First-principles data

cubic lead titanium oxide (PbTiO3) (No. 221), external pressure of 20 GPa
functional: DFT-LDA
volume: 10.8 Å³/atom
experimental value: PbTiO3 (P4mm) at ambient pressure: volume = 12.63 Å³/atom (diffraction)

rhombohedral indium aluminum oxide (InAlO3) (No. 155)
functional: DFT (PBEsol)
electron effective mass: 0.26 m_e

monoclinic HfSiO4 (No. 12)
functional: HSE06@PBE
calculated band gap: 6.79 eV
experimental value: HfSiO4 (amorphous): band gap = 6.0 eV

EuCd2As2 (P-3m1)
functional: PET-OMat-S (machine-learned potential)
volume: 25.6 Å³/atom

cubic CsGeBr3 (No. 221)
functional: DFT (PBEsol)
electron effective mass: 0.07 m_e

rhombohedral aluminum gallium zinc oxide (AlGaZnO4) (No. 160), -3% uniaxial deformation along [11-20]
functional: DFT (PBE)
lattice constant a: 3.182 Å
lattice constant c: 26.13 Å
density: 5.046 g/cm³
mean distance to the nearest neighbour: 1.934 Å
shortest distance from Al to its first shell of neighbours: 1.994 Å
longest distance from Al to its first shell of neighbours: 2.151 Å

tetragonal magnesium tin oxide (MgSnO2) (No. 99)
functional: DFT-LDA
remark: doubtful: it includes the strain energy of another functional's geometry
formation energy: -1.99 eV/atom

orthorhombic In3As2Sb (No. 44)
functional: DFT (PBE)
bulk modulus: 44 GPa

orthorhombic Si8CGe7 (No. 38), -2% uniaxial deformation along [100]
functional: DFT (PBEsol)
density of states within about 0.4 eV of the Fermi level: 0.076 states/eV per atom
energy relative to the unstrained cell: 3.463 meV/atom
uniaxial stress, positive in tension: -2.854 GPa

orthorhombic hafnium titanium nitride (HfTiN) (No. 65), -1% uniaxial deformation along [100]
functional: DFT (PBEsol)
density of states within about 0.2 eV of the Fermi level: 0.454 states/eV per atom
energy relative to the unstrained cell: 1.557 meV/atom
uniaxial stress, positive in tension: -3.598 GPa

rhombohedral B2NP (No. 160)
functional: DFT (PBE)
volume: 9.0 Å³/atom

MnRuAs (P-62m), -3% biaxial strain in the (0001) plane, other dimensions held
functional: DFT (PBE)
mean distance to the nearest neighbour: 2.459 Å
shortest distance from Ru to its first shell of neighbours: 2.386 Å
longest distance from Ru to its first shell of neighbours: 2.433 Å